Simulation summary

AcTaO4 (Cmc21) | DFT (r2SCAN) | formation enthalpy: -3.53 eV atom⁻¹
Na2MgPdH4 (P4/mmm) | r²SCANh | net magnetic moment μ: 0.00 μ_B/atom
FeCaO₂Cl (C2/m, monoclinic) | DFT (PBE) | volume: 16.5 Å^3/atom; vs expt.: volume = 16.21 Å³/atom (diffraction)
KCaAu2P2 (P-3m1) | DFT (r2SCAN) | bulk modulus K: 59 GPa
AlKS₂ (C2/c, monoclinic) | DFT (PBE) | formation enthalpy: -1.30 eV atom⁻¹
PbSbF₉ (C2/c, monoclinic) | DFT (r2SCAN) | density ρ: 4.73 g/cm³ | formation energy with respect to competing phases: 13 meV per atom | cohesive energy Ec: 3.44 eV atom⁻¹
Ca2EuWO6 (R3) | DFT (r2SCAN) | bulk modulus K: 123 GPa
Li3SbO3 (R-3) | DFT (r2SCAN) | theoretical energy gap: 3.40 eV
FeBa₂H₆ (Fm3̄m, cubic) | DFT (r2SCAN) | volume: 13.4 Å^3/atom
Zn₂Rh₄KP₂ (P4/mmm, tetragonal) | the learned potential PET-MAD, at its own relaxed structure and not DFT's | relaxed volume (MLIP only): 17.10 Å^3/atom | energy of formation from structural optimisation using only a machine-learning force field: -0.635 eV atom⁻¹ | energy above hull (E_hull) from relaxation with only a machine learning interatomic potential: 44 meV per atom
Pb₃SiO₅ (R3, rhombohedral) | hybrid DFT (HSE06) | theoretical energy gap: 2.68 eV
Mo₂Nb₂O₁₁ (Imm2, orthorhombic) | hybrid DFT (HSE06) | theoretical energy gap: 3.22 eV
AlCsTeS (P1̄, triclinic) | HSEsol | net magnetic moment μ: 0.00 μ_B/atom
orthorhombic perovskite CoLuO₃ | DFT (PBEsol) | density ρ: 9.57 g/cm³
PdCu₂Cl₄ (C2/m, monoclinic) | HSEsol | net magnetic moment μ: 0.00 μ_B/atom
OsWNbTa (Pnma, orthorhombic) | DFT (PBE) | net magnetic moment μ: 0.00 μ_B/atom